When UCoGa (P-62m) (+0.8% biaxial strain in the (0001) plane) is calculated with DFT-LDA, the magnetization M is 0.27 μB/atom. Experiment gives unstrained UCoGa (P-62m) a saturation moment per atom of 0.2167 μB (spontaneous magnetization). We ran GGA-PBEsol on ZrCo3Ge2Si2 (Pm) and found that its Debye temperature from elastic wave velocities is 377.2 K. We ran r²SCAN on V2FeC2 (Cmc21) and found that its E_form is -0.27 eV per atom. We ran GGA-PBEsol on Rb2MoOCl5 (I4mm) (-1% biaxial strain in the (110) plane) and found that its calculated energy gap is 0.51 eV. When NiAs-type IrSn is calculated with HSE, the V/N is 19.3 Å³/atom. When it is measured, the volume is 19.05 Å³/atom (diffraction). When SrCuO6I (P-31c) (-1% biaxial strain in the (0001) plane) is calculated with GGA-PBEsol (remark: doubtful: the average over energy may be far from the value at the Fermi level itself, and can even change the other way), the density of electronic states g(E) within roughly 0.4 eV on either side of the Fermi level is 0.555 states/eV per atom. We ran OFR2 on CrTi2ZrN4 (R3m) and found that its magnetization M is 0.26 μB/atom. We ran MS2 on Mn3ZnSeTe3 (P3m1) and found that its maximum local spin moment is 4.348 Bohr magnetons.